DFT results

Crystal; Symmetry; experiment; Theory; Result
NiMo2; Fm-3m; -; DFT-PBEsol; "crystallographic density D_x 9.052 g/cm3; average nearest-neighbor distance ⟨d_NN⟩ 2.462 Å; lattice parameter a 5.687 Å; mean distance d_avg of the 4 nearest atoms from the Mo site 2.462 Å"
SbY3O6; R3; -; DFT-PBEsol; "crystallographic density D_x 5.567 g/cm3; average nearest-neighbor distance ⟨d_NN⟩ 2.210 Å; lattice parameter a 5.840 Å; cell length c 14.68 Å; mean distance d_avg of the 6 nearest atoms from the Y site 2.277 Å"
VS2; No. 164; a = 3.23 Å; PBE+D3(BJ); "crystallographic density D_x 3.982 g/cm3; average nearest-neighbor distance ⟨d_NN⟩ 2.332 Å; lattice parameter a 3.139 Å; cell length c 5.623 Å; mean distance d_avg of the 6 nearest atoms from the V site 2.332 Å"
cubic CaTiO3; -; "a = 3.85 Å (cubic perovskite, pseudocubic); CaTiO3 (perovskite, Pnma): density 4 g/cm³ (specific gravity)"; DFT-PBE; "crystallographic density D_x 3.848 g/cm3; average nearest-neighbor distance ⟨d_NN⟩ 2.104 Å; lattice parameter a 3.886 Å; mean distance d_avg of the 6 nearest atoms from the Ti site 1.943 Å"
matlockite-type BaFI; No. 129; "a = 4.654 Å; BaFI (P4/nmm): density 5.45 g/cm³ (Eu-doped)"; DFT-PBEsol; "crystallographic density D_x 5.652 g/cm3; average nearest-neighbor distance ⟨d_NN⟩ 2.957 Å; lattice parameter a 4.596 Å; cell length c 7.879 Å; mean distance d_avg of the 9 nearest atoms from the I site 3.593 Å"
MnFe2Pd3; No. 123; -; DFT-PBE; "crystallographic density D_x 9.456 g/cm3; average nearest-neighbor distance ⟨d_NN⟩ 2.689 Å; lattice parameter a 2.769 Å; cell length c 11.13 Å; mean distance d_avg of the 12 nearest atoms from the Pd site 2.721 Å"
wolframite-type ScTaO4; No. 13; -; DFT-PBEsol; "crystallographic density D_x 6.917 g/cm3; average nearest-neighbor distance ⟨d_NN⟩ 1.955 Å; lattice parameter a 4.804 Å; cell parameter along the b axis 5.679 Å; cell length c 5.104 Å; angle between the a and c axes of the conventional cell 91.44 degrees"
LaY2LuO6; P3m1; -; DFT-PBEsol; "crystallographic density D_x 7.152 g/cm3; average nearest-neighbor distance ⟨d_NN⟩ 2.281 Å; lattice parameter a 3.684 Å"